Simulation summary

orthorhombic PtSi in Pnma; PET-OMat-S (machine-learned potential); volume 15.3 Å³/atom; vs measured: volume = 14.95 Å³/atom (diffraction)
A15 PbNb3; RPBE; density of states within about 0.2 eV of the Fermi level 1.388 states/eV per atom
Ta2SrNaO6 in Cmmm, (001) plane strained biaxially by +2%; PBEsol (remark: doubtful); volume 12.9 Å³/atom
TaVN2 in P-6m2, -1.2% biaxial strain in the (10-10) plane; PBE; volume 9.7 Å³/atom
Nb2CN in R-3m, +1.5% biaxial strain in the (10-10) plane; PET-OMat-S (machine-learned potential); energy relative to the unstrained cell 8.031 meV/atom; mean in-plane stress, positive in tension 7.358 GPa
Pt2NBr in P-4m2; r2SCAN; lattice constant a 3.165 Å; lattice constant c 6.685 Å; density 12.01 g/cm³; mean distance to the nearest neighbour 2.178 Å
ordered AlP0.5As0.5 in R3m; PET-MAD-S 1.6 (machine-learned potential) (remark: without LO-TO splitting); top optical phonon 413 cm-1
Ag4NaSb2 in R-3m, uniaxial strain ∥ [1-100]: +3%; PET-OMat-S (machine-learned potential); energy relative to the unstrained cell 1.414 meV/atom; uniaxial stress, positive in tension 0.455 GPa
FeMnBi2O6 in P2_1/c; PBE+U; volume 12.5 Å³/atom
NbLi2OF5 in P3_1; PBE; lattice constant a 5.037 Å; lattice constant c 13.86 Å; density 3.564 g/cm³; mean distance to the nearest neighbour 1.918 Å; vs measured: NbLi2OF5 (Li2ZrF6 type, P-31m): density = 3.8 g/cm³ (powder)
BAl2N3 in P3m1; PBEsol; calculated band gap 2.96 eV
NiCdAu3Se4 in P-43m; PBE; density 7.897 g/cm³; mean distance to the nearest neighbour 2.558 Å; lattice constant a 6.097 Å; mean distance from the Au site to its 4 nearest neighbours 2.594 Å
elemental phosphorus in Cmce, (010) plane strained biaxially by +0.8%; PBE+D3(BJ); longest distance from P to its first shell of neighbours 2.252 Å; strain normal to the (010) plane -0.038 %
AlScGaInO6 in Cm; PBE; volume 12.3 Å³/atom
ordered K0.5Na0.5I in R-3m, (0001) plane strained biaxially by -3%; PBEsol (remark: without LO-TO splitting); top optical phonon 160 cm-1
InCuAg2 in P3m1, (0001) plane strained biaxially by -0.75%; PBEsol; calculated band gap 0.00 eV
ZrSiC2 in P3m1, P3m1 ordered phase, 12% dissimilar pairs; PBEsol; energy of formation -0.07 eV/atom
ordered Hf0.2Ti0.8N in Immm; revTPSS; density of states within about 0.2 eV of the Fermi level 0.407 states/eV per atom
ordered Ge0.5Si0.5O2 in C222_1, uniaxial strain ∥ [001]: +2%; PBE; energy relative to the unstrained cell 0.487 meV/atom; uniaxial stress, positive in tension 0.829 GPa
β-tin elemental silicon, uniaxial strain ∥ [110]: -1.2%; GFN1-xTB (tight binding); density of states within about 0.2 eV of the Fermi level 0.522 states/eV per atom; mean Fermi velocity 8.138 10⁵ m/s; energy relative to the unstrained cell 1.342 meV/atom; uniaxial stress, positive in tension -1.945 GPa
anatase titanium(IV) oxide in I4_1/amd, uniaxial strain ∥ [110]: -1%; PBE; volume 11.7 Å³/atom; vs measured: unstrained TiO2 (I41/amd): volume = 11.36 Å³/atom (diffraction)
rutile hafnium(IV) oxide; MS2; calculated band gap 4.01 eV; vs measured: HfO2 (phase not stated): band gap = 5.65 eV (indirect)
Fe2OSe in P4/mmm; r2SCAN+rVV10 (remark: not the ground state); density of states within about 0.2 eV of the Fermi level 0.562 states/eV per atom; mean Fermi velocity 2.572 10⁵ m/s; spin polarisation near the Fermi level -40.97 %; largest spin moment on one atom 3.485 μB
GeSi2O6 in C222; PBE; calculated smallest direct gap 4.359 eV